compound, symmetry, case, method, remark, result, experimental value
NdAu2Si2, I4/mmm, -, MACE-MPA-0 (machine-learned potential), not the ground state, cell volume per atom 19.5 Å³/atom, volume = 18.63 Å³/atom (diffraction)
RbPbI2Br, Pmmm, at 2 GPa, SCAN, -, hole effective mass m_h* harmonically averaged over directions 0.279 m_0, -
InAuAlAs3, "Cm, No. 8", -, r²SCAN, -, ρ 6.217 g/cm^3; mean nearest-neighbor separation 2.495 Å; length of lattice vector a 13.92 Å; lattice parameter b 4.155 Å; lattice parameter c 5.653 Å; lattice angle β of the conventional cell 113.0 degrees, -
InBN2, R3, at 5 GPa, r2SCAN+D3(BJ), -, length of lattice vector a 5.078 Å; lattice parameter c 18.64 Å; ρ 5.514 g/cm^3; mean nearest-neighbor separation 1.621 Å; minimum distance from N to its nearest neighbors 1.408 Å; first-shell N bond distance (max.) 1.539 Å, -